| crystal | symmetry | case | functional | remark | result | measured |
|---|---|---|---|---|---|---|
| KRbSrCd2S4 | Cm | - | SG4 | - | atomic volume 27.5 A^3/atom | - |
| ScZrTaO6 | P4_2nm, #102 | -2.4% (001) biaxial strain | r2SCAN | doubtful: two programs disagree under PBEsol | E_strain 16.52 meV per atom | - |
| Hf2TiSiO8 | I-4m2, #119 | at 3 GPa | r2SCAN | without LO-TO splitting | highest-frequency Γ mode without LO–TO splitting 987 cm-1 | - |
| ZrTi2Ru3 | P4/mmm, #123 | - | PBEsol | - | lowest ω_opt(Γ) (< 0 if imaginary) 99.90 cm-1; ab-plane electron-phonon resistivity at 300 K 6.821 uOhm cm; phonon-limited resistivity along the c axis at 300 K 8.094 uOhm cm; dimensionless electron–phonon coupling λel-ph 0.168; electron mean free path at 300 K 26.28 nm | - |
| MgZn2O3 | P3m1, #156 | +4.5% (0001) biaxial strain, out-of-plane dimension fixed | HSE06 | - | computed bandgap 2.75 eV | MgZn2O3 (alloy, P63mc): band gap 3.99 eV (film, optical transmission) |
| MgAgAs | P4/nmm, #129 | constrained to the MgAgSb lattice | r2SCAN | - | D(E) averaged from about 0.2 eV below to about 0.2 eV above EF 0.067 states/eV per atom | - |
| AlN | - | -1.5% (11-20) biaxial strain | r2SCAN | - | lattice strain Δd/d0 of the (11-20) planes 0.983 % | - |
| PtPdSi | P4/nmm, #129 | - | HSEsol+SOC | - | computed bandgap 0.00 eV | - |
| In4P3Sb | I-42m | - | r2SCAN | - | computed bandgap 0.60 eV | - |
| HfRuCoGa | F-43m, #216 | - | PBEsol | - | lowest ω_opt(Γ) (< 0 if imaginary) 182.2 cm-1 | - |
| 1T-VSe2 | P-3m1 | - | LDA | - | total magnetic moment per atom 0.00 μ_B/atom | - |
| Ga2AlN3 | P3m1, #156 | [0001] axis strained uniaxially by +2% | vdW-DF3-opt1 | - | atomic volume 11.3 A^3/atom | - |
| ScTaN2O | Fmm2, #42 | - | MACE-MPA-0 (machine-learned potential) | without LO-TO splitting | highest-frequency Γ mode without LO–TO splitting 893 cm-1 | - |
| MgZn4O5 | R3m, #160 | - | HSE06 | - | electron effective mass m* 0.27 m_e | - |
| ZnCd2HgSe4 | Pmm2, #25 | - | PBEsol+U | - | atomic volume 26.7 A^3/atom | - |
| Al2SnGeSe3S | Cm, #8 | - | PBEsol | - | formation energy -0.57 eV/atom | - |